Computed values

orthorhombic NiPt (Amm2), +1% [001] uniaxial strain, lateral dimensions fixed
functional: DFT-PBEsol
D(E) averaged from about 0.2 eV below to about 0.2 eV above EF: 1.687 states/eV per atom
spin polarization ratio near the Fermi energy: -65.42 %
max. atomic spin moment ms: 0.795 Bohr magnetons
E_strain: 1.468 meV/atom
uniaxial stress (+ tensile, − compressive): 3.585 GPa
experimental value: unstrained Ni0.5Pt0.5 (alloy, Fm-3m): ordered moment = 0.28 μB (for Ni, magnetic diffuse neutron scattering)

monoclinic Bi2RuTiO6 (C2/m)
functional: WC
D(E) averaged from about 0.2 eV below to about 0.2 eV above EF: 0.338 states/eV per atom

rhombohedral CoAg (R-3m), at p = 2 GPa
functional: DFT (LDA)
D(E) averaged from about 0.2 eV below to about 0.2 eV above EF: 1.218 states/eV per atom
⟨vF⟩: 3.063 10⁵ m/s
spin polarization ratio near the Fermi energy: -74.87 %
max. atomic spin moment ms: 1.692 Bohr magnetons
magnetocrystalline anisotropy energy (positive for an easy axis): -0.105 meV/atom
MAE per unit volume (positive for easy-axis anisotropy): -1.243 MJ/m³

monoclinic Hf2TaS4Se2 (Cm), fixed Hf2VS4Se2 cell
functional: rev-vdW-DF2
D(E) averaged from about 0.2 eV below to about 0.2 eV above EF: 0.304 states/eV per atom

bcc potassium
functional: DFT-PBEsol
D(E) averaged from about 0.2 eV below to about 0.2 eV above EF: 0.723 states/eV per atom
⟨vF⟩: 8.386 10⁵ m/s

trigonal ordered Cs1.5Rb1.5Bi (P3m1), under biaxial strain of +0.8% in the (0001) plane
functional: DFT-PBEsol
D(E) averaged from about 0.2 eV below to about 0.2 eV above EF: 0.618 states/eV per atom
E_strain: 0.444 meV/atom
average in-plane stress (tensile positive): 0.182 GPa

rhombohedral manganese metagermanate (MnGeO3) (R32)
functional: AM05
remark: not the ground state
D(E) averaged from about 0.2 eV below to about 0.2 eV above EF: 0.111 states/eV per atom
spin polarization ratio near the Fermi energy: 92.34 %
max. atomic spin moment ms: 4.423 Bohr magnetons
experimental value: MnGeO3 (orthopyroxene (enstatite type), Pbca): ordered moment = 4.27 μB (for Mn, 4.2 K, first Mn sublattice, neutron diffraction)

LaWO4 (Cmmm)
functional: PBEsol+U+SOC
D(E) averaged from about 0.2 eV below to about 0.2 eV above EF: 0.402 states/eV per atom

orthorhombic BaPd2Al5 (Immm)
functional: mBEEF
D(E) averaged from about 0.2 eV below to about 0.2 eV above EF: 0.323 states/eV per atom

cubic Ba2PtFeZn6 (Fm-3m)
functional: DFT-r2SCAN
remark: doubtful
D(E) averaged from about 0.2 eV below to about 0.2 eV above EF: 0.494 states/eV per atom

cubic FeIr2Ge (Fm-3m)
functional: vdW-DF2
D(E) averaged from about 0.2 eV below to about 0.2 eV above EF: 1.411 states/eV per atom
⟨vF⟩: 2.087 10⁵ m/s
spin polarization ratio near the Fermi energy: -60.19 %
max. atomic spin moment ms: 2.949 Bohr magnetons

tetragonal zirconium monosulfide (ZrS) (P4/nmm), uniaxial strain ε = -1% along [100]
functional: DFT-HSE06
D(E) averaged from about 0.2 eV below to about 0.2 eV above EF: 0.473 states/eV per atom
⟨vF⟩: 6.170 10⁵ m/s